Calculated properties

At the PBE+D3(BJ) level, Hf2ZrS6 (C2/m) shows an E_f of -1.7 eV atom⁻¹.
According to PW91, tetragonal ZrHfSiGeO8 (#82) has an average electron effective mass of 1.63 m0.
According to PBE, the (100) surface of TaV (Cmmm) (8.0 Å film) has a DOS within ~0.2 eV of E_F of 1.137 states/eV per atom.
At the vdW-DF-C09 level, a freestanding sheet of rhombohedral graphite (C) (#166) (3 layers) (remark: doubtful) shows a WF of 4.5 eV. When C (P63/mmc) is measured, the work function is 4.8 eV (film, 7 layers, Kelvin probe force microscopy in ultra-high vacuum).
At the LDA level, the (100) surface of CoNi2Si6 (I4/mmm) (3.8 Å film) shows a WF of 4.8 eV.
According to PBE, the (0 0 1) face of SOD-MgO (3.8 Å film) has a surface energy of 2.3 J/m². Experiment gives MgO (Fm-3m) a surface energy of 1.2 J/m² ((001) face, extrapolated to 0 K).
At the PBE level, rock-salt ZrN (Fm-3m) shows a cell volume per atom of 12 Å³/atom. Measurements on ZrN (Fm-3m) find a volume of 11.99 Å³/atom (diffraction).
According to r2SCAN, the (0 1 0) face of marcasite-type OsP2 (#58) (8.8 Å film) has a mean NN distance of 2.245 Å, a height difference between the highest and lowest nuclei in the film of 7.499 Å and a minimum interatomic distance of 2.212 Å.
According to PBEsol, C substituting for P (next to 6 Al) in ScAl2P3 (P-6m2) (1 in 12) (remark: doubtful: it includes the strain energy of another functional's geometry) has a substitution energy E_sub of 2.6 eV.
According to r2SCAN, a Hg-for-Si substitution in tetragonal SiAl7 (#123) (1 in 8) has a substitution energy E_sub of 0.3 eV.
At the PBE level, orthorhombic titanium tantalum palladium germanide (Ti2TaPd3Ge3) (#38) shows an E_f of -0.5 eV atom⁻¹.
According to PET-OMat-S (machine-learned potential), orthorhombic Cu2AuAsSe2S2 (#35) has a bulk modulus B of 62 GPa.